Computed values

ScMgRh2 in P4/mmm by DFT-r2SCAN => plasma frequency ωp 5.59 eV, rms electron group velocity at EF 7.17 ×10⁵ m/s, interconnect figure of merit ρλ 11.7 ×10⁻¹⁶ Ω m², smallest principal plasma frequency 5.39 eV, Drude plasma energy (maximum over directions) 5.97 eV, product of bulk resistivity and mean free path (ρ0λ) along the optimal axis 10.4 ×10⁻¹⁶ Ω m²
Ba2Cu5Si4 in C2/m by DFT-r2SCAN => formation enthalpy -0.3 eV atom⁻¹
In2AlSbSe6 in C2/c by r2SCAN+rVV10 => In 5s orbital occupancy per atom 1.0, barycentre of the filled part of the In 5s band referenced to the valence band edge Ev -6.03 eV, In 5p orbital occupancy per atom 1.5, Al 3p orbital occupancy per atom 1.7, Sb 5s orbital occupancy per atom 1.9, barycentre of the filled part of the Sb 5s band referenced to the valence band edge Ev -7.94 eV
NaLi2PSe4 in I-42m by r2SCAN shifted to the HSE06 gap => n(0) 2.23, ion-clamped dielectric constant 4.98, refractive index n (λ = 589 nm) 2.35, optical birefringence (λ → ∞) 0.059, Δn at 589 nm 0.071, energy at which direct absorption first reaches 1 per micrometre 3.26 eV
Zr6PdZn in I4/mmm by DFT-r2SCAN => calculated band gap 0.0 eV
Mg6AgIn5 in Cmmm by DFT-r2SCAN => hyperbolic window width 0.00 eV, mean interband ε″ (800–2500 nm) 32
C12H8BrFO in Cc by r2SCAN+rVV10 => mean atomic volume 11 A^3/atom; vs expt.: volume = 11.24 Å³/atom (150 K, diffraction)
Mg3Zn5Ga6 in Pmmn by DFT-r2SCAN => avg. Bader vol. (Mg) 6.8 Å3, avg. Bader vol. (Zn) 18.5 Å3, avg. Bader vol. (Ga) 20.9 Å3
SrAl2GeO6 in C2/c by r2SCAN shifted to the HSE06 gap => energy at which direct absorption first reaches 1 per micrometre 6.24 eV, calculated onset–gap separation (E_onset − E_gap) 0.63 eV, energy at which direct absorption first reaches 10 per micrometre 6.93 eV, α_dir(589 nm) 0.00 per μm, theoretical maximum power conversion efficiency of a 0.5 μm thick solar cell from direct absorption 0.0 %
Rh3CuGa2 in P-3m1 by DFT-r2SCAN => unscreened Drude plasma frequency ħω_p 5.44 eV, lowest principal unscreened plasma frequency 4.60 eV, lowest plasmon frequency 14.46 eV, solar absorptance αs (opaque) 42 %, daylight transmission at 10 nm thickness 25 %, hyperbolic window width 0.00 eV
K2Co2PdO6 in C2/m by DFT-HSE06 => calculated direct band gap 3.62 eV, calculated fundamental gap including spin–orbit effects 3.49 eV
TiV3Mo3 in P-1 by DFT-r2SCAN => bulk modulus B0 192 GPa
LaAgZn in C2/m by DFT-r2SCAN => dNN(Zn–Zn) 2.64 Å, dNN(Ag–Zn) 2.71 Å, dNN(La–Ag) 3.18 Å
indium tellurate in Pnnm by DFT-r2SCAN => elastic stiffness C44 67.3 GPa, elastic stiffness C55 48.3 GPa, elastic stiffness C66 48.8 GPa
MgTiRh in P4/nmm by DFT-r2SCAN => small-sphere absorption in water over the 400–700 nm range 14 μm²/μm³, small-sphere absorption in water over the 700–1350 nm range 3.8 μm²/μm³
C16H16N4O3 in P-1 by r2SCAN+rVV10 => C 2p orbital occupancy per atom 2.7, barycentre of the filled part of the C 2p band referenced to the valence band edge Ev -5.31 eV, H 1s orbital occupancy per atom 0.6, barycentre of the filled part of the H 1s band referenced to the valence band edge Ev -6.06 eV, O 2p orbital occupancy per atom 4.6, barycentre of the filled part of the O 2p band referenced to the valence band edge Ev -4.65 eV
CaAgGe in Imm2 by DFT-r2SCAN => small-sphere absorption in water over the 400–700 nm range 9.9 μm²/μm³, small-sphere absorption in water over the 700–1350 nm range 4.1 μm²/μm³
Hf4AgAuN2 in Amm2 by DFT-r2SCAN => interband contribution to ε2 at 3 eV 10, interband contribution to ε2 at 5 eV 6.6
Li4InTaO6 in C2 by r2SCAN shifted to the HSE06 gap => energy at which direct absorption first reaches 1 per micrometre 5.78 eV, calculated onset–gap separation (E_onset − E_gap) 0.23 eV, energy at which direct absorption first reaches 10 per micrometre 5.92 eV, α_dir(589 nm) 0.00 per μm, theoretical maximum power conversion efficiency of a 0.5 μm thick solar cell from direct absorption 0.0 %
SnSb2Te4 in R-3m by r2SCAN+rVV10 => Te 5s orbital occupancy per atom 1.8, barycentre of the filled part of the Te 5s band referenced to the valence band edge Ev -11.48 eV, Te 5p orbital occupancy per atom 4.3, barycentre of the filled part of the Te 5p band referenced to the valence band edge Ev -2.98 eV
BaSrAl4 in Imm2 by DFT-r2SCAN => CIELAB lightness 82, CIELAB a* -1, b* (CIELAB color) -2, C* 2
scandium sesquisulfide in P-1 by DFT-r2SCAN => conduction-band density-of-states effective mass 3.7 m_e, Nc at room temperature 1.8e+20 per cm³, gap to the next-higher conduction band 0.09 eV, hole effective mass mh* 0.76 m_e, hole DOS effective mass 1.2 m_e, effective density of states for holes at room temperature 3.5e+19 per cm³
BaPtAs2 in P2/m by r2SCAN+rVV10 => magnitude of the As quadrupole coupling constant 135 MHz, frequency of the uppermost As NQR line 67.7 MHz
(N2H6)Cl2 in Pa-3 by r2SCAN+rVV10 => mean atomic volume 12 A^3/atom; vs expt.: volume = 12.20 Å³/atom (291 K, diffraction)
TiO(IO3)2 in Cmc21 by DFT-HSE06 => calculated band gap 3.9 eV
CaAu3Ga4 in P4/mmm by DFT-r2SCAN => N(EF) with SOC 0.34 per eV per atom
C11H15BF2 in P-1 by r2SCAN+rVV10 => average partial charge on carbon by Bader partitioning -0.09 e, average partial charge on hydrogen by Bader partitioning 0.03 e, average partial charge on boron by Bader partitioning 2.33 e, average partial charge on fluorine by Bader partitioning -0.86 e
Se2S in P21 by r2SCAN+rVV10 shifted to the HSE06 gap => calculated onset–gap separation (E_onset − E_gap) 0.04 eV, energy at which direct absorption first reaches 10 per micrometre 2.77 eV, α_dir(589 nm) 0.00 per μm, theoretical maximum power conversion efficiency of a 0.5 μm thick solar cell from direct absorption 16.5 %
CsNa5Se3 in Cmcm by r2SCAN+rVV10 => mean atomic volume 27 A^3/atom
BaPr2CuO5 in P4/mbm by DFT-r2SCAN => effective mass of electrons 8.90 m_e
Nb2FeAl3 in P63/mmc by DFT-r2SCAN => plasma frequency ωp 2.38 eV, rms electron group velocity at EF 3.09 ×10⁵ m/s, interconnect figure of merit ρλ 28.7 ×10⁻¹⁶ Ω m², smallest principal plasma frequency 2.36 eV, Drude plasma energy (maximum over directions) 2.39 eV, product of bulk resistivity and mean free path (ρ0λ) along the optimal axis 28.2 ×10⁻¹⁶ Ω m²
HfZr2Zn6 in P6/mmm by DFT-r2SCAN => modulus of rigidity 74.6 GPa, E-modulus 185 GPa, Poisson's ratio 0.24, mass per unit volume 8.25 g cm⁻³, bulk modulus 117 GPa, universal anisotropy index (5G_V/GR + KV/KR − 6) 0.32